MgNb2S6 [P42/mnm] / SevenNet-0 (machine-learned potential) (remark: without LO-TO splitting) / highest-frequency Γ mode without LO–TO splitting 403 cm^-1
Cs4ZnPAs [R3m] / MACE-MPA-0 (machine-learned potential) / stiffness matrix element C11 20.20 GPa / stiffness matrix element C12 7.41 GPa / stiffness matrix element C13 6.19 GPa / stiffness matrix element C33 24.10 GPa / stiffness matrix element C44 0.28 GPa
GeSi5N8 [I-4], +0.8% biaxial strain in the (001) plane / HSE06@PBE / computed energy gap 5.00 eV
ordered In0.5Ga0.5N [P63mc], at 2 GPa / DFT-PBE / mean atomic volume 12.9 Å3/atom
LaAlS3 [I-4m2], at the lattice parameters of LaAlSe3 / PBE+D3(BJ) (remark: doubtful: the gap is so narrow that the bands may be crossed or inverted) / computed direct gap E_g,dir 0.176 eV
TaTiAl2 [I4/mmm] / DFT-PBEsol / mean atomic volume 16.0 Å3/atom
InAlAsP [Pmm2], -2% uniaxial deformation along [100] / DFT-PBEsol / mean atomic volume 24.2 Å3/atom
w-BN [P63mc], +3% uniaxial strain along [0001] / non-SCC DFTB (tight binding) / strain energy 10.81 meV/atom / stress along the uniaxial loading direction (positive for tension) 16.91 GPa
AlB3N3P [P3m1] / r2SCAN+rVV10 (remark: doubtful: it includes the strain energy of another functional's geometry) / enthalpy of formation -0.87 eV per atom
SiGe5P8 [Pm] / r2SCAN+rVV10 (remark: doubtful: it includes the strain energy of another functional's geometry) / enthalpy of formation 0.23 eV per atom
diamond cubic tin / PET-OMat-S (machine-learned potential) / mean atomic volume 36.8 Å3/atom [experiment: volume = 34.19 Å³/atom (diffraction)]
HfO2 [P42/nmc], -2% biaxial strain in the (001) plane / DFT-PBE (remark: without LO-TO splitting) / highest-frequency Γ mode without LO–TO splitting 701 cm^-1 [experiment: unstrained HfO2 (P21/c): highest zone-centre phonon = 773 cm⁻¹ (Raman scattering)]
Sr2TiMoTe6 [P-3m1] / DFT-PBE / density of states within about 0.2 eV of the Fermi energy 0.735 states/eV per atom
CSi3 [C2] / DFT-PBEsol (remark: doubtful: it includes the strain energy of another functional's geometry) / enthalpy of formation 0.38 eV per atom
Ba3RhSbO7 [I4mm] / MACE-MPA-0 (machine-learned potential) / stiffness matrix element C44 41.87 GPa
IrAl2 [P4/mmm] / DFT-PBEsol / mean atomic volume 16.9 Å3/atom
CsAgO [I4/mmm] / RPBE / computed energy gap 1.57 eV
LaRu2Ge2 [I4/mmm], +2% biaxial strain in the (110) plane, other dimensions held / DFT-PBEsol / lowest Γ-point phonon frequency excluding acoustic modes (imaginary reported as negative) 92.66 cm^-1
WMoS2Se2 [P-6m2], (0001) biaxial strain, ε = -0.5% / PET-OMAD-S+D3(BJ) (machine-learned potential) (remark: without LO-TO splitting) / highest-frequency Γ mode without LO–TO splitting 456 cm^-1
WMoS4, sheet, +4% biaxial strain in its plane / GFN1-xTB (tight binding) / lowest Γ-point phonon frequency excluding acoustic modes (imaginary reported as negative) 107.0 cm^-1
GeSi2O6 [C222] / PBE0@PBE / computed energy gap 6.98 eV
Sc3InGa2N6 [P3m1], -2.4% biaxial strain in the (0001) plane / DFT-r2SCAN (remark: without LO-TO splitting) / highest-frequency Γ mode without LO–TO splitting 713 cm^-1
AlWMoNi [F-43m] / MACE-MPA-0 (machine-learned potential) / VRH shear modulus G 39.34 GPa / aggregate Young's modulus Y (VRH) 110.8 GPa / stiffness matrix element C11 229.4 GPa / stiffness matrix element C12 185.2 GPa / stiffness matrix element C44 57.88 GPa / polycrystalline Poisson's ratio ν (Hill average) 0.408
PdNiGe2 [Pmn21] / DFT-PBEsol / density of states within about 0.2 eV of the Fermi energy 0.308 states/eV per atom
Pb2RuSnO6 [I4/m] / MACE-MPA-0 (machine-learned potential) / lowest Γ-point phonon frequency excluding acoustic modes (imaginary reported as negative) -101.7 cm^-1
ordered Ta0.75Nb0.25S2 [Pmm2] / PBE+D3(BJ) / a 3.299 angstrom / b lattice parameter 11.66 angstrom / cell parameter along the c axis 5.724 angstrom / calculated density 6.732 g cm⁻³ / mean NN distance 2.463 angstrom / shortest center-to-vertex distance in the Ta coordination polyhedron 2.455 angstrom
TiHf2NbO8 [Cmm2] / optB88-vdW / enthalpy of formation -3.47 eV per atom
MoGeO4 [Cmmm] / DFT-PBE / magnetic moment 0.00 Bohr magnetons per atom
TiZr2 [P63/mmc] / DFT (LDA) (remark: doubtful) / mean atomic volume 20.0 Å3/atom
Ca3SiO [Imma], (001) biaxial strain, ε = -1% / DFT-PBE / mean atomic volume 20.8 Å3/atom [experiment: unstrained Ca3SiO (Pnma): volume = 20.98 Å³/atom (diffraction)]
Li2HgGeO4 [C2221], +3% axial strain along [010] at fixed cross-section / DFT-PBEsol / computed direct gap E_g,dir 1.481 eV
double perovskite strontium gallium tantalate [Fm-3m], (110) biaxial strain, ε = +3% / DFT-PBE / mean atomic volume 13.2 Å3/atom [experiment: unstrained Sr2GaTaO6 (I4/m): volume = 12.27 Å³/atom (298 K, diffraction)]